Simulation summary

Al2PbAs2S [P63mc] / r2SCAN / volume 24.3 Å³/atom
EuKMn2O6 [P4/mmm] / r2SCAN / volume 10.7 Å³/atom
Ge3LaMn [P63/mmc] / r2SCAN / volume 20.1 Å³/atom
KBeH3 [R3m] / r2SCAN / volume 14.2 Å³/atom; vs measured: KBeH3 (P21/c): volume 16.82 Å³/atom (diffraction)
CrTiV3N5 [Amm2] / PBE / volume 8.7 Å³/atom
CsS2Tm [R-3m] / r2SCAN+rVV10 / volume 27.7 Å³/atom
Ag3NaSSe [P-6m2] / r2SCAN / volume 22.3 Å³/atom
Pd2Ru [P4/nmm] / PBE / volume 14.8 Å³/atom
CuF4Na [P21/c] / PBE / volume 14.1 Å³/atom
Mn2O4Si [I-42m] / r2SCAN+U / volume 13.6 Å³/atom; vs measured: Mn2O4Si (Pnma): volume 11.62 Å³/atom (diffraction)
Fe5O12Ti3 [P1] / r2SCAN / volume 10.2 Å³/atom
Cs8Fe2O3Te4 [P-3m1] / r2SCAN+rVV10 / volume 37.6 Å³/atom
As2CoO6Ti [I-42d] / r2SCAN+U / volume 14.6 Å³/atom
CuPdPt2 [P4/mmm] / r2SCAN / volume 14.3 Å³/atom
Br5TeThY [Pm] / rev-vdW-DF2 / volume 29.9 Å³/atom
C4S6 [P-1] / r2SCAN+D4 / volume 19.2 Å³/atom; vs measured: C4S6 (P21/c): volume 19.03 Å³/atom (293 K, diffraction)
Al3CeZn6 [P6/mmm] / r2SCAN / volume 16.9 Å³/atom
Cu2O4W [I41/amd] / PBE / volume 16.2 Å³/atom; vs measured: Cu2O4W (P1): volume 12.58 Å³/atom (diffraction)
AlF4Tl [I4/mcm] / r2SCAN / volume 13.7 Å³/atom; vs measured: volume 14.11 Å³/atom (diffraction)
Au3Ga8Y3 [Immm] / r2SCAN / volume 18.7 Å³/atom
Cr2FO4 [C2/c] / PBE / volume 13.6 Å³/atom
LuO22Sr3Ta7 [P312] / r2SCAN / volume 13.0 Å³/atom
C5Cs3N5Rb2S5 [P1] / r2SCAN / volume 26.3 Å³/atom
F4Fe [P21/c] / HSE06 / volume 14.6 Å³/atom
KSrAu2Si2 [P-6m2] / r2SCAN / volume 25.8 Å³/atom
LiN3Ti2 [Cmcm] / PBE / volume 11.3 Å³/atom
MgCm2TiO6 [R-3] / r2SCAN / volume 11.7 Å³/atom
NaRhH4 [Cmcm] / r2SCAN / volume 9.0 Å³/atom
K2NiF4-type F4Rb2Zn / r2SCAN+rVV10 / volume 16.3 Å³/atom
Li10Pb2O7 [C2/m] / r2SCAN / volume 11.1 Å³/atom
Na(HF)2F·H2O [Cc] / r2SCAN+rVV10 / volume 9.6 Å³/atom
NiO2Rb [Pna21] / r2SCAN+U / volume 16.2 Å³/atom